CePt2 [Fd-3m] was studied in GGA-PBE, where its magnetic moment equals 0.27 μB per atom.
Experiment gives YPd3 (Pm-3m) a volume of 16.89 Å³/atom (diffraction). L12 YPd3 [Pm-3m] was studied in PET-OMat (a learned potential that was trained on PBE), at its own relaxed structure and not DFT's, where its average volume per atom equals 17.6 Å^3/atom.
Experimentally, CuAl2 (I4/mcm) has a formation enthalpy of -9.75 kcal/mol, or -0.141 eV/atom (298 K). Within r2SCANh, θ-copper dialuminide is found to have an enthalpy of formation of -0.16 eV/atom.
Measurements on LiF (Fm-3m) find a zone-centre TO phonon of 306 cm⁻¹ (NaCl type, infrared absorption). LiF (lithium fluoride) was studied in GGA-PBEsol, where its zone-center transverse-optic mode frequency ωTO equals 300 cm^-1.